Simulation summary

[GW (G0W0@PBE)] wurtzite BeSe (P63mc): computed Eg (direct) = 5.376 eV [lab value: BeSe (zincblende, F-43m): smallest direct gap 5.5 eV (direct gap at zone centre)]
[DFT-PBEsol] Pt2Zn3 (P63/mmc): average volume per atom = 16.8 Å3/atom
[DFT-PBEsol] spinel FeCr2S4, at p = 5 GPa: largest single-site spin moment (m_max) = 2.825 Bohr magnetons [lab value: FeCr2S4 (Fd-3m): ordered moment 3.69 μB (for Fe, at 4 K, by neutron diffraction, on a powder)]
[PET-OMat-S (machine-learned potential)] monoclinic Fe4CoPt2Ni intermetallic (Cm, #8), -2.25% (001) biaxial strain: strain energy = 10.16 meV per atom, half-trace of the in-plane stress tensor (compression negative) = -5.959 GPa